Zn3Mg2Te5 (I-4m2) / DFT-r2SCAN (remark: without LO-TO splitting) / maximum zone-center phonon frequency (no LO-TO splitting): 304 1/cm
HgCd2S2Se (P1) / DFT-r2SCAN (remark: without LO-TO splitting) / maximum zone-center phonon frequency (no LO-TO splitting): 327 1/cm
TaAgCl6 (R-3) / DFT-r2SCAN (remark: without LO-TO splitting) / maximum zone-center phonon frequency (no LO-TO splitting): 377 1/cm
SrN3Br (P21/m) / DFT-r2SCAN (remark: without LO-TO splitting) / maximum zone-center phonon frequency (no LO-TO splitting): 2153 1/cm
ScPS (P4/nmm) / DFT-HSE06 (remark: without LO-TO splitting) / maximum zone-center phonon frequency (no LO-TO splitting): 331 1/cm
Ba2CuTeO6 (I4/mmm) / SevenNet-l3i5 (machine-learned potential) (remark: without LO-TO splitting) / maximum zone-center phonon frequency (no LO-TO splitting): 631 1/cm
MgTa2O6 (magnesium tantalate) (P4_2/mnm), +1.5% (001) biaxial strain / DFT-r2SCAN (remark: without LO-TO splitting) / maximum zone-center phonon frequency (no LO-TO splitting): 869 1/cm
In2LaGe2 (P-3m1) / DFT-HSE06 (remark: without LO-TO splitting) / maximum zone-center phonon frequency (no LO-TO splitting): 181 1/cm
Cd2Cs (Imma) / DFT-r2SCAN (remark: without LO-TO splitting) / maximum zone-center phonon frequency (no LO-TO splitting): 86 1/cm
wurtzite magnesium telluride, +1.5% (0001) biaxial strain / DFT-r2SCAN (remark: without LO-TO splitting) / maximum zone-center phonon frequency (no LO-TO splitting): 260 1/cm
AgGaSe2 (silver gallium selenide) (P-4m2), uniaxial [110] strain of +1.6% / DFT-PBEsol (remark: without LO-TO splitting) / maximum zone-center phonon frequency (no LO-TO splitting): 257 1/cm [lab value: unstrained AgGaSe2 (I-42d): highest zone-centre phonon 252 cm⁻¹ (by infrared spectroscopy)]
B2 cobalt aluminide, +3% (111) biaxial strain, out-of-plane dimension fixed / EAM (force field) (remark: without LO-TO splitting) / maximum zone-center phonon frequency (no LO-TO splitting): 277 1/cm
orthorhombic cadmium diphosphide / DFT-r2SCAN (remark: without LO-TO splitting) / maximum zone-center phonon frequency (no LO-TO splitting): 464 1/cm [lab value: CdP2 (P43212): highest zone-centre phonon 465.7 cm⁻¹ (single crystal, infrared reflectance)]
LaTaO4 (Cmc21), -1.5% biaxial strain in the (100) plane / DFT-r2SCAN (remark: without LO-TO splitting) / maximum zone-center phonon frequency (no LO-TO splitting): 842 1/cm [lab value: unstrained LaTaO4 (P21/c): highest zone-centre phonon 832 cm⁻¹ (polycrystal, 97.5% dense, infrared reflectivity fit)]
La2Rh3Ge (R-3m) / MACE-MPA-0 (machine-learned potential) (remark: without LO-TO splitting) / maximum zone-center phonon frequency (no LO-TO splitting): 210 1/cm
Sn2Cu2Ni (P-6m2), at the lattice parameters of PdCu2Sn2 / PET-OMat-S (machine-learned potential) (remark: without LO-TO splitting) / maximum zone-center phonon frequency (no LO-TO splitting): 188 1/cm
Al5PdY3 (P-62m) / DFT-PBEsol (remark: without LO-TO splitting) / maximum zone-center phonon frequency (no LO-TO splitting): 316 1/cm
TlHgCuTe3 (Cm) / DFT-PBEsol (remark: without LO-TO splitting) / maximum zone-center phonon frequency (no LO-TO splitting): 180 1/cm
In2CaSe4 (Fd-3m) / DFT-r2SCAN (remark: without LO-TO splitting) / maximum zone-center phonon frequency (no LO-TO splitting): 232 1/cm
K3RbSe2 (P-4m2) / DFT-PBEsol (remark: without LO-TO splitting) / maximum zone-center phonon frequency (no LO-TO splitting): 141 1/cm
rutile-type zirconia, +3% (001) biaxial strain / DFT-r2SCAN (remark: without LO-TO splitting) / maximum zone-center phonon frequency (no LO-TO splitting): 728 1/cm [lab value: unstrained ZrO2 (monoclinic, P21/c): highest zone-centre phonon 757 cm⁻¹ (highest Raman-active mode, Raman spectroscopy)]
K3H2F (Immm), under 3 GPa / r²SCAN+D3(BJ) (remark: without LO-TO splitting) / maximum zone-center phonon frequency (no LO-TO splitting): 821 1/cm
AgNa3Te (P6_3/m) / DFT-PBEsol (remark: without LO-TO splitting) / maximum zone-center phonon frequency (no LO-TO splitting): 265 1/cm
Sb2S3 (P21/c), +1.6% biaxial strain in the (010) plane / rVV10 (remark: without LO-TO splitting) / maximum zone-center phonon frequency (no LO-TO splitting): 319 1/cm